Q: What does BEEF-vdW give for Ag₂RuZr (I4/mmm)?
A: The average volume per atom is 17.6 Å³ per atom.

Q: What does PBEsol give for CdZn₃Cu₂Ru₂ (Fmmm)?
A: The average volume per atom is 13.5 Å³ per atom.

Task: estimate the AM05 result for BaAl2O4 (C2).
Answer: average volume per atom 15.0 Å³ per atom
Experiment gives BaAl2O4 (P6322) a volume of 14.88 Å³/atom (diffraction).

Task: estimate the LDA result for MgZrNi4 (F-43m).
Answer: average volume per atom 12.6 Å³ per atom